The (1 1 0) surface plane of Ir-Pd-Cu-Ga compound IrPdCuGa (space group F-43m, no. 216) (4.2 Å film) was studied in HISS (remark: doubtful: it includes the strain energy of another functional's geometry), where its surface formation energy equals 1.77 J/m².
Within optPBE-vdW, In substituting for Ti in karrooite (MgTi2O5) (space group Cmcm) (1 in 12) is found to have a total spin moment ms of the cell of 0.999 μ_B and a highest spin magnetic moment among all atomic sites of 0.433 μ_B.
The (1 0 0) surface plane of Ni3Si (nickel silicide) (space group I4/mmm, no. 139) (8.7 Å film) was studied in MACE-MPA-0 (machine-learned potential), where its surface formation energy equals 2.52 J/m².
A thin film exposing the (001) face of Pt-Ni compound Pt5Ni4 (about 8 Å thick ({210} on the underlying cubic axes), with Ir for the outermost Ni) was studied in PBEsol, where its N(E) within ~0.2 eV of EF equals 1.505 states/eV per atom, its spin polarisation in the vicinity of the Fermi level equals -19.01 % and its highest spin magnetic moment among all atomic sites equals 0.658 μ_B.
An isolated sheet of ordered GeS1.5Te0.25Se0.25 was studied in PET-OMat-S (machine-learned potential), where its formation enthalpy equals -0.15 eV/atom.
Within PBEsol+DMFT, substitutional Zn in fcc Fe (space group Fm-3m, no. 225) (1 in 27) is found to have a long-time d-shell moment in the paramagnet (maximum over sites) of 1.731 μ_B and an instantaneous d-shell moment (maximum over sites) of 2.387 μ_B.
Within HSE06, Ge substituting for Bi in SrBi2O6 (strontium bismuth oxide) (space group P-31m, no. 162) (1 in 6) (remark: doubtful: it includes the strain energy of another functional's geometry) is found to have a substitutional energy of -0.56 eV.
Within LDA, the Sb5Se5S2(1 0 0) surface (space group C2/m, no. 12) (19.7 Å film) is found to have a WF of 4.68 eV.
Within BEEF-vdW, the neutral C interstitial in Sr-Ir-Ga-Sn compound SrIr2GaSn (space group P4/nmm, no. 129) (30-atom cell) is found to have a N(E) within ~0.4 eV of EF of 0.466 states/eV per atom.
Within PBEsol+D3, a neutral P monovacancy in AgHgPS4 (space group Pc, no. 7) (28-atom cell) is found to have a computed maximum bandgap in the neighbourhood of the Fermi energy of 1.232 eV and a computed energy gap between occupied and unoccupied states of 0.000 eV. In experiments on undoped AgHgPS4 (Pc), the band gap is 2.63 eV (optical band gap).
Within OFR2, the neutral O self-interstitial in Mg6CrMnO8 (magnesium chromium manganese oxide) (space group P4/mmm, no. 123) (32-atom cell) is found to have a N(E) within ~0.4 eV of EF of 0.052 states/eV per atom, a spin polarisation in the vicinity of the Fermi level of 92.67 %, a total spin moment ms of the cell of 16 μ_B and a highest spin magnetic moment among all atomic sites of 4.357 μ_B.
Within PBEsol, a neutral N monovacancy (next to 2 Al and 2 Ga) in ordered In0.2Ga0.2Al0.6N (space group Cm, no. 8) (30-atom cell) (remark: doubtful) is found to have a total spin moment ms of the cell of 0.476 μ_B and a highest spin magnetic moment among all atomic sites of 0.025 μ_B.
Within HSE06, the (100) surface of MgGa5 (space group C2/m) (9.1 Å film) is found to have a computed band gap Eg of 0.00 eV.
The (100) surface of AgCu2PSe4 (space group I-42m) (11.4 Å film) was studied in HSE06, where its ionization potential (IP) equals 6.01 eV.
Within r²SCAN, neutral Ir on the Zn site (site 2 of 2) in Ta-Ir-Zn compound TaIrZn2 (space group I-4m2, no. 119) (32-atom cell) is found to have an average outward relaxation of the first-neighbor shell around the defect of -0.006 Å and a largest atomic shift in the host crystal of 0.106 Å.
the Fr2TeS2(1 1 0) surface (space group Cmc21, no. 36) (19.2 Å film) was studied in TASK, where its ionization potential (IP) equals 3.41 eV.
Within HSE06+D3, an isolated sheet of ordered ScSBr0.5I0.5 (space group Pmm2, no. 25) (2 layers) (remark: doubtful) is found to have an E_vac − E_CBM of 3.96 eV.
Within WC, LiScAuAl (space group F-43m) is found to have a hole effective mass (harmonic mean over directions) of 0.398 m_0.
Within r²SCAN, the (1 1 0) surface plane of Mn-Fe-Pt-Ni compound MnFe3PtNi3 (space group P4mm, no. 99) (5.5 Å film) is found to have a computed band gap Eg of 0.00 eV.
A neutral Se interstitial in Cd2HgSe3 (space group Cm) (30-atom cell, from the pure elements) was studied in PET-OMat-S (machine-learned potential), where its formation energy equals 1.32 eV.
The (1 0 0) surface plane of RbNaO (rubidium sodium oxide) (space group P4/nmm, no. 129) (10.1 Å film) was studied in HLE17, where its E_vac − E_CBM equals 1.37 eV.
Within r²SCAN, NbPd6Sb (niobium palladium antimonide) (space group P4/mmm, no. 123) is found to have a N(E) within ~0.4 eV of EF of 0.571 states/eV per atom.
Within LDA, the RbBr2Cl(0 1 0) surface (space group Cm, no. 8) (10.2 Å film) is found to have an ionization potential (IP) of 6.47 eV.
Within rVV10, the (1 0 0) surface plane of Ca-Mg-In compound CaMgIn (space group P4/nmm, no. 129) (13.4 Å film) (remark: doubtful) is found to have a N(E) within ~0.2 eV of EF of 0.544 states/eV per atom.
Zn substituting for Co in Zr3Co4Ge4 (space group C2/m) (1 in 12) was studied in HSE06, where its N(E) within ~0.4 eV of EF equals 0.349 states/eV per atom.
Within PBEsol, the (110) surface of NiCu2Zn3 (space group P4/mmm) (7.5 Å film) is found to have a surface formation energy of 1.61 J/m².
the Ti-Nb-Co-Al compound TiNb3Co8Al4 (space group Pm-3m, no. 221) was studied in AM05 (remark: doubtful: it includes the strain energy of another functional's geometry), where its mixing energy relative to TiCo2Al and NbCo2Al in the Fm-3m structure equals 3.664 meV atom⁻¹.
Within HSE06, La3Ag2NiGaSn2 (space group Amm2, no. 38) is found to have a computed band gap Eg of 0.00 eV.
Within PBEsol, fluorite-type BaF2 is found to have a bulk modulus K of 62 GPa. Experimentally, it has a bulk modulus of 57 GPa (cubic, polycrystal, 293 K).
Within HSE06, the neutral H interstitial in MnPdP (manganese palladium phosphide) (space group P-62m, no. 189) (27-atom cell) is found to have a N(E) within ~0.4 eV of EF of 0.324 states/eV per atom, a spin polarisation in the vicinity of the Fermi level of -6.50 %, a total spin moment ms of the cell of 28.16 μ_B and a highest spin magnetic moment among all atomic sites of 3.349 μ_B.
The (100) surface of ZrCoSi (space group Pnma) (16.0 Å film) was studied in r²SCAN, where its surface formation energy equals 2.42 J/m².
Within r²SCAN, the (1 1 0) surface plane of Sc-Hf-Ru-Co compound ScHfRuCo (space group F-43m, no. 216) (6.7 Å film) (remark: doubtful) is found to have a N(E) within ~0.2 eV of EF of 0.881 states/eV per atom.